Computed values

crystal, space group, case, functional, average volume per atom [Å³/atom], experiment
HfTa3Al2C2, P3m1, -, GGA-PBE, 15, -
CsCl-type CuPd, -, biaxially strained by +1.2% in the (001) plane, GGA-PBEsol, 13, unstrained CuPd (Pm-3m): volume 13.34 Å³/atom (diffraction)